First-principles data

Compound, Space group, System, Functional, Remark, Result, measured
tetragonal ordered Zr₀.₅Hf₀.₅O₂, "I4₁/a, no. 88", -, DFT-HSE06, doubtful: a label or description may not fit the structure that was computed, calculated VBM–CBM gap 6.0 eV, -
monoclinic ordered Ag₂In₀.₅Ga₀.₅, "C2/m, no. 12", 2 + 2 superlattice, MACE-MPA-0 (machine-learned potential), -, G_VRH 16.12 GPa; Young's modulus (Voigt–Reuss–Hill average) 44.64 GPa; isotropic Poisson ratio (VRH) 0.385; longitudinal sound velocity vl (polycrystalline) 3.069 km s⁻¹; transverse elastic wave velocity in the polycrystal 1.329 km s⁻¹; elastic Debye temperature θD 168.4 K, -
orthorhombic TbYCuInC, "Pmmm, no. 47", 3 + 3 superlattice, DFT-PBEsol, -, ΔEf -0.3 eV per atom, -
orthorhombic RhPb₂, "Cmce, no. 64", -, SCAN, -, average DOS within approximately ±0.4 eV of the Fermi level 0.468 states/eV per atom, -
tetragonal TiS₂, "I4̄2d, no. 122", -, DFT-PBEsol, -, volume per atom 24 Å^3/atom, TiS2 (C2/m): volume 39.12 Å³/atom (diffraction)
trigonal NiPtO₄, "P3̄m1, no. 164", 2 + 2 superlattice, r2SCAN+rVV10, -, calculated VBM–CBM gap 0.4 eV, -
monoclinic LaYTa₂O₈, "Cm, no. 8", 2 + 2 superlattice, DFT-HSE06, -, ΔEf -3.4 eV per atom, -
tetragonal LaNiCuSi₂, "P4/nmm, no. 129", -, PET-OMat-S (machine-learned potential), -, volume per atom 17 Å^3/atom, -
orthorhombic CoNiSn, "Cmcm, no. 63", -, DFT-PBEsol, "doubtful: the average over energy may be far from the value at the Fermi level itself, and can even change the other way", average DOS within approximately ±0.4 eV of the Fermi level 0.976 states/eV per atom, -
rhombohedral HoCsSe₂, "R3̄m, no. 166", -, TASK, -, maximum local spin moment 3.753 Bohr magnetons, -
Ta2Cr3Co, R-3m, -, DFT-r2SCAN, -, average DOS within approximately ±0.4 eV of the Fermi level 0.861 states/eV per atom; spin polarization around the Fermi energy -3.66 %; maximum local spin moment 1.437 Bohr magnetons, -
monoclinic LaZrScSi, "C2/m, no. 12", 2 + 2 superlattice, PET-MAD-S 1.6 (machine-learned potential), -, volume per atom 25 Å^3/atom, -